monoclinic KLi3Zr2Br12 (potassium lithium zirconium bromide) (C2) by DFT-r2SCAN => average volume per atom 32 A^3/atom
cubic Mn7VO12 (manganese vanadium oxide) (F-43m) by DFT-r2SCAN => average volume per atom 11 A^3/atom
AgCuS (P4/nmm) by DFT-r2SCAN => average volume per atom 16 A^3/atom; vs lab value: AgCuS (Pmc21): volume 17.63 Å³/atom (120 K, diffraction)
cubic TmCu4In intermetallic (F-43m) by DFT-PBE => average volume per atom 16 A^3/atom
LaMgBeH7 (P1) by DFT-r2SCAN => average volume per atom 10 A^3/atom
hexagonal MgNiO3 (magnesium nickel oxide) (P6322) by r²SCAN+U => average volume per atom 10 A^3/atom
tetragonal ThTiAsH (P4/nmm) by DFT-r2SCAN => average volume per atom 17 A^3/atom
monoclinic Cs3NiO2(O2)2 (C2/m) by r²SCAN+U => average volume per atom 23 A^3/atom